cubic calcium ferrate(IV) [Pm$\bar{3}$m], constrained to the SrFeO$_3$ lattice | WC | DOS within ~0.2 eV of E$_F$ 0.211 states/eV per atom | spin polarisation in the vicinity of the Fermi level -27.54 % | maximum local spin moment 2.932 μB [experimental value: CaFeO3 (Pnma): ordered moment 3.5 μB (for Fe, the larger of two Fe moments, in a spiral model, at 15 K, by neutron diffraction, on a powder)]
Ag$_2$ScPd$_2$ [C2/m] | DFT-PBEsol | DOS within ~0.2 eV of E$_F$ 0.509 states/eV per atom | isotropic shear modulus μ (Hill approximation) 43.93 GPa | E$_{VRH}$ 119.2 GPa | direction-averaged Drude plasma frequency 4.792 eV | bulk resistivity × MFP, directional mean 11.98 10⁻¹⁶ Ω m² | VRH Poisson's ratio 0.356
Ba$_2$Sr$_3$Pd [Immm], (001) biaxial strain, ε = -1.6% | AM05 | DOS within ~0.2 eV of E$_F$ 0.957 states/eV per atom
Ca$_2$MgPd$_2$ [Immm] | r2SCAN+D3(BJ)-ATM | DOS within ~0.2 eV of E$_F$ 0.398 states/eV per atom
phi-AgIn2 [I4/mcm], -1% biaxial strain in the (001) plane | LAK | DOS within ~0.2 eV of E$_F$ 0.364 states/eV per atom
PtNiCu$_2$ [P4/mmm] | DFT-HSE06 | DOS within ~0.2 eV of E$_F$ 0.405 states/eV per atom
Sn$_2$GePb$_5$ [P3m1] | DFT-PBEsol | DOS within ~0.2 eV of E$_F$ 0.264 states/eV per atom
MoPt$_3$ [P4/mmm] | MS-PBEl | DOS within ~0.2 eV of E$_F$ 0.735 states/eV per atom | mean Fermi velocity ⟨v$_F$⟩ 5.517 10⁵ m/s
SrNiAu2 [R3m] | N12 | DOS within ~0.2 eV of E$_F$ 0.490 states/eV per atom | mean Fermi velocity ⟨v$_F$⟩ 5.518 10⁵ m/s
LaRh$_2$B$_2$O [I4/mmm], sheared by +4.5% between the [110] and [001] axes | rev-vdW-DF2 | DOS within ~0.2 eV of E$_F$ 0.345 states/eV per atom | E$_{strain}$ 7.511 meV atom⁻¹ | shear stress 4.145 GPa
Si3C [P-4m2] | PBEsol+D3(BJ) | DOS within ~0.2 eV of E$_F$ 0.171 states/eV per atom | mean Fermi velocity ⟨v$_F$⟩ 4.388 10⁵ m/s | direction-averaged Drude plasma frequency 2.389 eV | intraband plasma energy for polarisation parallel to the basal plane 2.608 eV | bulk resistivity × MFP, directional mean 42.11 10⁻¹⁶ Ω m² | resistivity–mean free path product in the basal plane 34.98 10⁻¹⁶ Ω m²
V$_2$AuC [R$\bar{3}$m] | DFT-PBEsol | DOS within ~0.2 eV of E$_F$ 0.583 states/eV per atom | mean Fermi velocity ⟨v$_F$⟩ 3.541 10⁵ m/s | isotropic shear modulus μ (Hill approximation) 108.2 GPa | E$_{VRH}$ 277.7 GPa | elastic stiffness c11 373.4 GPa | elastic stiffness c12 122.2 GPa
AuPbBi [P3m1] | WC | DOS within ~0.2 eV of E$_F$ 0.474 states/eV per atom | mean Fermi velocity ⟨v$_F$⟩ 9.712 10⁵ m/s
PbO$_2$ (lead dioxide) [C2/m], external pressure of 6 GPa | DFT-PBEsol | DOS within ~0.2 eV of E$_F$ 0.359 states/eV per atom
HfMo$_2$VC$_4$ [I4/mmm], constrained to the HfNb$_2$VC$_4$ lattice | TM | DOS within ~0.2 eV of E$_F$ 0.575 states/eV per atom
Co3PdN [Pm-3m] | DFT (LDA) | DOS within ~0.2 eV of E$_F$ 1.036 states/eV per atom | spin polarisation in the vicinity of the Fermi level -68.70 % | maximum local spin moment 1.504 μB [experimental value: Co3PdN (Pm-3m): ordered moment 1.2 μB (film, for Co, magnetometry)]
Ti$_6$PdCu [Pm$\bar{3}$] | DFT-HSE06 | DOS within ~0.2 eV of E$_F$ 0.634 states/eV per atom
CuO (cupric oxide) [F$\bar{4}$3m], [110] axis strained uniaxially by -2.4% | HISS (remark: doubtful: the cells may differ in a second way, such as a distortion that only some of them made, so their differences needn't come from the stated change) | DOS within ~0.2 eV of E$_F$ 0.369 states/eV per atom | mean Fermi velocity ⟨v$_F$⟩ 4.881 10⁵ m/s | E$_{strain}$ -30.68 meV atom⁻¹ | stress along the uniaxial loading direction (positive for tension) 13.44 GPa
Hf$_3$ON [R3m], constrained to the Hf$_3$CN lattice | HISS | DOS within ~0.2 eV of E$_F$ 0.279 states/eV per atom
Ag$_3$TiRh$_4$ [P4/mmm] | DFT (LDA) | DOS within ~0.2 eV of E$_F$ 1.343 states/eV per atom
ZnRh3 [I4/mmm] | r2SCAN+rVV10 | DOS within ~0.2 eV of E$_F$ 0.676 states/eV per atom | mean Fermi velocity ⟨v$_F$⟩ 3.588 10⁵ m/s
NbTi4Mo [P3m1] | LDA+SOC | DOS within ~0.2 eV of E$_F$ 1.513 states/eV per atom
D022 NbPd$_3$, (110) biaxial strain, ε = -1.5% | r2SCAN+SOC | DOS within ~0.2 eV of E$_F$ 0.445 states/eV per atom | mean Fermi velocity ⟨v$_F$⟩ 4.761 10⁵ m/s | E$_{strain}$ 8.375 meV atom⁻¹ | mean biaxial stress (tension positive) -5.971 GPa
SrScNiAs2 [I-4m2] | DFT-PBEsol | DOS within ~0.2 eV of E$_F$ 0.655 states/eV per atom | isotropic shear modulus μ (Hill approximation) 25.57 GPa | E$_{VRH}$ 67.38 GPa | elastic stiffness c11 108.7 GPa | elastic stiffness c12 51.11 GPa | elastic stiffness c13 47.47 GPa
Nb$_2$CuAl [I4/mmm] | SCAN | DOS within ~0.2 eV of E$_F$ 0.484 states/eV per atom | mean Fermi velocity ⟨v$_F$⟩ 5.201 10⁵ m/s
NbIr [Cmcm] | DFT-PBEsol | DOS within ~0.2 eV of E$_F$ 0.723 states/eV per atom | mean Fermi velocity ⟨v$_F$⟩ 4.012 10⁵ m/s | direction-averaged Drude plasma frequency 5.024 eV | bulk resistivity × MFP, directional mean 10.07 10⁻¹⁶ Ω m²
AgInSe$_2$ (silver indium selenide) [R$\bar{3}$m], (11$\bar{2}$0) biaxial strain, ε = +1.5% | DFT (LDA) | DOS within ~0.2 eV of E$_F$ 0.379 states/eV per atom | mean Fermi velocity ⟨v$_F$⟩ 4.580 10⁵ m/s | E$_{strain}$ 3.481 meV atom⁻¹ | mean biaxial stress (tension positive) 1.701 GPa
MoGeO$_2$ [R$\bar{3}$m] | DFT-r2SCAN (remark: doubtful) | DOS within ~0.2 eV of E$_F$ 0.327 states/eV per atom
AgSn2Te3 [Immm], +3% uniaxial strain along [010], other dimensions held | DFT (LDA) | DOS within ~0.2 eV of E$_F$ 0.380 states/eV per atom | E$_{strain}$ 8.771 meV atom⁻¹ | stress along the uniaxial loading direction (positive for tension) 3.150 GPa
TaNbMoP$_3$ [R3] | DFT-PBEsol | DOS within ~0.2 eV of E$_F$ 0.430 states/eV per atom | isotropic shear modulus μ (Hill approximation) 132.7 GPa | E$_{VRH}$ 330.4 GPa | elastic stiffness c11 316.2 GPa | elastic stiffness c12 118.2 GPa | elastic stiffness c13 170.8 GPa
Hf$_5$Cd [P4/mmm], [100] axis strained uniaxially by -1% | DFT-HSE06 | DOS within ~0.2 eV of E$_F$ 0.778 states/eV per atom | E$_{strain}$ 1.096 meV atom⁻¹ | stress along the uniaxial loading direction (positive for tension) -1.545 GPa
ZnTi [P-6m2] | optB88-vdW | DOS within ~0.2 eV of E$_F$ 0.868 states/eV per atom